First-principles data

1. cubic NbRu₂Al (space group Fm3̄m): DFT-PBEsol V/N 14 A^3/atom [measured: volume = 14.43 Å³/atom (diffraction)]
2. tetragonal Sn₂HfO₄ (space group P4₂/mbc): B3LYP V/N 18 A^3/atom
3. orthorhombic Ti₂NbSb (space group Ama2): DFT (r2SCAN) V/N 18 A^3/atom
4. CdHg3MgSe5 (space group Imm2), at 3 GPa: B3LYP (remark: doubtful) imaginary refractive index (589 nm) 0.488
5. Ga5Al3Se5S3 (space group P3m1), +1.5% uniaxial strain along [1-100], other dimensions held: rev-vdW-DF2 strain energy Es 1.438 meV atom⁻¹, axial stress under uniaxial loading (tensile positive) 1.413 GPa
6. monoclinic La₄Y₂Si₃Se₃ (space group C2/m): PET-OMat-S (machine-learned potential) Hill shear modulus 32.28 GPa, Young's modulus E in the Hill approximation 81.98 GPa, Poisson's ratio νH in the Hill approximation 0.270, polycrystalline longitudinal sound velocity 4.437 km/s, isotropic aggregate VS 2.490 km/s, Debye temperature ΘD from the average sound velocity 271.6 K
7. hexagonal YNi₃B₂ (space group P6/mmm): vdW-DF2 formation energy -0.4 eV atom⁻¹
8. Sc4PtNi2Al (space group R-3m), -0.5% biaxial strain in the (0001) plane: DFT-PBEsol electronic density of states near the Fermi level (within about 0.2 eV) 0.697 states/eV per atom, strain energy Es 0.511 meV atom⁻¹, mean in-plane stress (negative in compression) -0.979 GPa
9. tetragonal Cs₂FeBrF₆ (space group I4/mmm), treated as non-magnetic: DFT (r2SCAN) cell length a 6.924 Å, c-axis length 7.911 Å, calculated density 4.514 g/cc, average nearest-neighbor distance 2.150 Å
10. orthorhombic K₂CdSiTe₄ (space group Fmm2): PET-MAD-S 1.6 (machine-learned potential) B0 19 GPa
11. BaSrTl2I6 (space group R3), +4.5% uniaxial strain along [0001]: hybrid DFT (HSE06) computed min. direct gap 4.162 eV, median energy of optical transitions 6.641 eV
12. V7Mo (space group I4/mmm): DFT-PBEsol V/N 13 A^3/atom
13. Ba2GaVO6 (space group Fm-3m): vdW-DF-C09 V/N 12 A^3/atom
14. tetragonal Ti₅GeSi₂ (space group I4/mcm): AM05 (remark: doubtful: it includes the strain energy of another functional's geometry) formation energy -0.8 eV atom⁻¹
15. alpha-Sr2VO4 (space group I4/mmm), +1.5% biaxial strain in the (001) plane, other dimensions held: hybrid DFT (HSE06) computed E_gap 0.0 eV [measured: Sr2VO4 (I4/mmm): band gap = 0.2 eV (film, optical conductivity)]
16. monoclinic C₇H₆N₂ (space group P2₁): HSE06+D3 computed min. direct gap 4.538 eV
17. orthorhombic AIS (space group Ama2): optPBE-vdW (remark: doubtful: it includes the strain energy of another functional's geometry) formation energy -0.5 eV atom⁻¹
18. scheelite calcium tungsten oxide: DFT-PBEsol (remark: doubtful) directionally averaged hole effective mass (harmonic mean) 2.083 mₑ
19. orthorhombic IrGa (space group Pnma): SOGGA (remark: doubtful: it relaxed to a cell whose proportions differ from the given one's by over 8%) computed E_gap 0.0 eV
20. CuAlF4 (space group P-43m), at 4 GPa: DFT (LDA) (remark: doubtful) directionally averaged hole effective mass (harmonic mean) 7.255 mₑ
21. TaPt3 (space group Fm-3m): hybrid DFT (HSE06) V/N 16 A^3/atom [measured: TaPt3 (Pmmn): volume = 15.39 Å³/atom (diffraction)]
22. tetragonal PuPd₂Si₂ (space group I4/mmm), +2.4% biaxial strain parallel to (110): DFT (LDA) electronic density of states near the Fermi level (within about 0.4 eV) 1.662 states/eV per atom, maximum local spin moment 4.991 μ_B
23. triclinic Ag₂CdGeS₃Te (space group P1): optB88-vdW (remark: doubtful: it includes the strain energy of another functional's geometry) energy relative to the ordered Cm structure 6.117 meV atom⁻¹
24. RuCo4Ni3 (space group Pmm2): DFT (r2SCAN) (remark: doubtful; without LO-TO splitting) top zone-centre optical mode 269 cm-1